HSE06 hybrid DFT gives In3GaP3Sb (R3m) (-1.5% uniaxial strain along [1-100]) a volume of 26.3 A^3/atom.
GGA-PBEsol predicts that Sc$_{4}$N$_{2}$O$_{3}$ (C2/m, #12) has a volume of 12.2 A^3/atom.
MACE-MPA-0 (machine-learned potential) predicts that ordered HgSe$_{0.75}$S$_{0.25}$ (Amm2, #38) ([010] axis strained uniaxially by -3%) has a volume of 31.3 A^3/atom.
PET-MAD-S 1.6 (machine-learned potential) predicts that ZnS (P3m1, #156) (+2% (10$\bar{1}$0) biaxial strain) has a volume of 20.1 A^3/atom. In experiments on unstrained ZnS (P63mc), the volume is 19.81 Å³/atom (diffraction).
vdW-DF3-opt1 gives GaAl$_{2}$PAs$_{2}$ (I$\bar{4}$m2, #119) ([001] axis strained uniaxially by +1%) a volume of 22.1 A^3/atom.
HSE06 hybrid DFT gives Ti6GeSi (P-6m2) a volume of 15.5 A^3/atom.
PET-OMat-S (machine-learned potential) predicts that Mg$_{2}$TaO$_{3}$ (C2/m, #12) has a volume of 10.3 A^3/atom.
r2SCAN0 gives BaAg$_{2}$SiTe$_{3}$Se (Cm, #8) a volume of 30.8 A^3/atom.
r2SCAN meta-GGA gives La$_{2}$Ni$_{2}$AlSi (P4mm, #99) a volume of 21.0 A^3/atom.
DFT-LDA predicts that ScPt$_{2}$Zn (I4/mmm, #139) ([100] axis strained uniaxially by -0.75%) has a volume of 14.9 A^3/atom.
HSE06 hybrid DFT predicts that Ta5Mo3 (Cmmm) has a volume of 17.0 A^3/atom.
PET-MAD-S 1.6 (machine-learned potential) predicts that PbMg$_{4}$Te$_{3}$Se$_{2}$ (C2/m, #12) has a volume of 25.6 A^3/atom.